Computed values

Calculations on Ga2SiAs2 [Imm2] with DD-r2SCANH with spin-orbit coupling yield an excess of the least direct gap over the band gap by DD-r2SCANH of 0.03 eV.
With G0W0@r2SCAN (with r2SCAN's spin-orbit coupling added), we obtain for PbCdCl₄ [I4₁/a] a computed least direct gap by G0W0 with spin-orbit coupling of 5.50 eV and a computed excess of the least direct gap over the band gap by G0W0 with spin-orbit coupling of 0.02 eV.
Calculations on Nb3Os [Fm-3m] with DFT (PBEsol) yield a phonon-limited resistivity at 300 K along the best direction of 6.53 μΩ cm, a ratio of the highest to the lowest resistivity by direction of 1.00, a phonon-limited resistivity at 77 K by Ziman's formula of 0.76 μΩ cm, a rise of the phonon-limited resistivity with temperature at 300 K of 0.38 % per K, a Drude lifetime of the electrons at 300 K of 18.1 fs and a plasma energy in PBEsol of 6.43 eV.
With r2SCAN, for the best-conducting or the mean polarisation, we obtain for KCu4S3 [P4/mmm] (wavelength: 2480, thickness: 10) an energy of the lowest plasmon for the best-conducting or the mean polarisation of 1.05 eV.
Calculations on Ra₂TiO₄ [I4/mmm] with HSE06 hybrid DFT yield a computed band gap of 3.23 eV.
Calculations on SbCl2F [P-1] with r2SCAN, of the electrons alone, at long wavelengths yield a birefringence of 0.238 and a refractive index of 1.834.
Calculations on In₂UO₆ [P3̄1m] with r2SCAN meta-GGA yield a net moment of 0.00 μB per atom.
With r2SCAN meta-GGA, we obtain for half-Heusler MgAgAs an energy of formation of -0.39 eV per atom.
With r2SCAN meta-GGA, we obtain for InNbO₃ [Fd3̄m] a volume of 14.8 Å³ per atom.
With strained cells' levels (r2SCAN, without spin-orbit coupling), we obtain for Be₂GeO₄ [I4̄2d] (temperature: 900, bands: hse06, carriers: electrons, doping: 19) an electrons' deformation potential of 5.2 eV.
Calculations on LiCu₂VS₄ [Fmm2] (temperature: 300) with r2SCAN meta-GGA yield a lattice thermal conductivity in its best direction at 300 K by the Boltzmann equation in r2SCAN of 7.87 W/(m K), a mean lattice thermal conductivity with one isotope of each element at 300 K by the Boltzmann equation in r2SCAN of 5.64 W/(m K), a share of the heat-carrying phonons' scattering that is by four-phonon collisions at 300 K by the Boltzmann equation in r2SCAN of 18 % and a free path beyond which half of the heat is carried at 300 K by the Boltzmann equation in r2SCAN of 45.8 nm.
With r2SCAN meta-GGA, we obtain for BeCN₂ [Pc] a volume of 9.3 Å³ per atom.
Calculations on LaSnSi [Cmcm] with the learned potential PET-MAD, at its own relaxed structure and not DFT's yield a volume in a learned potential, at its own relaxed structure of 26.84 Å³ per atom, a formation energy in a learned potential, at its own relaxed structures of -0.678 eV per atom and an energy above rivals in a learned potential, at its own relaxed structures of 50 meV per atom.
Calculations on Ca3PCl3 [Pm-3m] with the Wannier-Mott model (on r2SCAN's masses and permittivity) yield a radius of the exciton by the Wannier-Mott model of 9.3 Å and a binding energy of the exciton by the Wannier-Mott model of 0.189 eV.
Calculations on CaAs₃ [P1̄] with r2SCAN meta-GGA yield a volume of 23.4 Å³ per atom. Experiment gives CaAs3 (P-1) a volume of 22.86 Å³/atom (diffraction).
Calculations on SrInCl3 [Cmc21] with r2SCAN+rVV10 with independent particles and HSE06's gap, at 589 nm yield a birefringence at 589 nm, if that lies below the direct gap of 0.019 and a refractive index at 589 nm, if that lies below the direct gap of 1.94.
Calculations on Ba₂Sr₂Tl [I4/mmm] with r2SCAN meta-GGA yield a share of sunlight that a flat surface absorbs of 38 %, a plasmonic quality −ε1/ε2 at 555 nm of 0.68, a reflectance at 555 nm of 53 %, a transmittance of daylight through a film 10 nm thick of 55 %, a contrast of the reflectance between polarisations at 555 nm of 6 points and a ratio of the second-greatest to the greatest of the three principal plasma energies of 1.
With r2SCAN, of the electrons alone, at long wavelengths, we obtain for Rb₄WRe₂O₁₂ [C2] a refractive index of 1.558 and a birefringence of 0.005.
With r2SCAN meta-GGA, we obtain for PtO₂ [Pbcn] an energy of formation of -0.60 eV per atom. Measurements on PtO2 (phase not stated) find a formation enthalpy of -133.98 kJ/mol (298 K).
With r2SCAN+rVV10, we obtain for Y₂Se₂S [Cmcm] a volume of 24.4 Å³ per atom.
Calculations on Ba₂Cu₂HgO₄ [C2/m] with r2SCAN with independent particles and HSE06's gap yield an electronic permittivity by independent particles of 4.34, a Abbe number of 14.9, a spread of the onset of absorption between polarisations of 0.52 eV, a limiting solar efficiency of a film 500 nm thick of 3.8 % and an absorption coefficient at 589 nm of 0.00 per μm.
Calculations on Li₂HgO₂ [I4/mmm] with r2SCAN+D4 yield a lowest optical vibration of 112 cm⁻¹, a highest vibration at Γ, with the longitudinal shift of 792 cm⁻¹, a total width of the hyperbolic ranges of 394 cm⁻¹ and a lowest polar vibration of 139 cm⁻¹.
Calculations on ordered K₀.₅Na₁.₅BeI₄ [Pmc2₁] with r2SCAN+rVV10 yield a density of 3.69 g/cm³ and a cohesive energy of 2.82 eV/atom.
Calculations on Hf₆Co₈Be₁₅ [Fm3̄m] with r2SCAN meta-GGA yield a computed band gap of 0.00 eV.
Calculations on Ba₂AsBr [R3̄m] with r2SCAN+rVV10 yield a density of 4.69 g/cm³, an energy above competing phases of -45 meV/atom and a cohesive energy of 4.14 eV/atom.
Calculations on Ra₂H [P3m1] with r2SCAN+rVV10 yield a largest atomic moment of 0.04 μB, a magnetisation of 0.06 T, a size of the spin polarisation at Fermi level of 36 % and a lead of parallel spins over the best other order of 71 meV per magnetic atom.
Calculations on Sr₂CdAs₂ [Pmmn] with HSE06 hybrid DFT yield an energy of formation of -1.02 eV per atom.
With r2SCAN meta-GGA, we obtain for Mg₂PdIn₂ [P4/mmm] an energy of formation of -0.36 eV per atom.
With strained cells' stresses (r2SCAN+D4), we obtain for AuAlTe₂ [Ibam] (temperature: 300, carriers: electrons, doping: 19) a longitudinal modulus, as AMSET was given it of 39 GPa.
With r2SCAN meta-GGA, we obtain for Ba₃Al₂Si₂ [Immm] a resistivity at 300 K of a square wire 8 nm wide in r2SCAN of 53.3 μΩ cm.
Calculations on BaMg₂Si₂ [I4/mmm] with HSE06 hybrid DFT yield a computed band gap of 0.00 eV.
Calculations on alpha-SnO with r2SCAN+rVV10 yield an energy of formation of -1.43 eV per atom. When it is measured, the formation enthalpy is -286 kJ/mol (tetragonal).